Simulation summary

PET-MAD-S 1.6 (machine-learned potential) predicts that B8N7Sb (Fmm2, #42) (remark: doubtful: it includes the strain energy of another functional's geometry) has a formation energy of -0.42 eV atom⁻¹.
PET-MAD-S 1.6 (machine-learned potential) predicts that MgHgSe2 (P63mc) has a formation energy of -0.85 eV atom⁻¹.
SevenNet-0 (machine-learned potential) gives Pt2NiCu3 (Cm, #8) a formation energy of -0.10 eV atom⁻¹.
GGA-PBEsol gives Pt2Ni5 (R-3m) (spins ferromagnetic) a formation energy of 0.03 eV atom⁻¹.
MACE-MPA-0 (machine-learned potential) gives HfTiO4 (P-4m2) a formation energy of -3.33 eV atom⁻¹. As measured, HfTiO4 (orthorhombic alpha-PbO2 type, disordered, Pbcn) has a formation enthalpy of -2034 kJ/mol (powder, 298 K, oxide-melt solution calorimetry with tabulated oxide enthalpies).
GGA-PBEsol gives ordered Ge0.375Si0.625 (P3m1, #156) a formation energy of 0.02 eV atom⁻¹.
revTPSS gives K4SnP2 (R-3m, #166) a formation energy of -0.18 eV atom⁻¹.
MACE-MPA-0 (machine-learned potential) gives LiH4BiO4 (P2/m, #10) (remark: doubtful: it includes the strain energy of another functional's geometry) a formation energy of -1.30 eV atom⁻¹.
AM05 predicts that Hf2Ag (I4/mmm, #139) has a formation energy of -0.13 eV atom⁻¹.
MACE-MPA-0 (machine-learned potential) gives PtCuIn (F-43m) a formation energy of -0.13 eV atom⁻¹.
PET-OMat-S (machine-learned potential) gives Mn4Ir3RhSi4 (Pm) a formation energy of -0.56 eV atom⁻¹.
GGA-PBE predicts that BaSrCaMgSi2O8 (P3m1, #156) has a formation energy of -2.98 eV atom⁻¹.
MACE-MPA-0 (machine-learned potential) gives LiCaPbNbO6 (F-43m, #216) a formation energy of -2.06 eV atom⁻¹.
TPSS predicts that cubic NiRh2O4 (remark: not the ground state; doubtful: it includes the strain energy of another functional's geometry) has a formation energy of -0.66 eV atom⁻¹.
GGA-PBE gives Zr2GeSiO8 (Cmm2, #35) a formation energy of -2.64 eV atom⁻¹.
MACE-MPA-0 (machine-learned potential) predicts that CoZrSi2 (Pmn21, #31) has a formation energy of -0.61 eV atom⁻¹.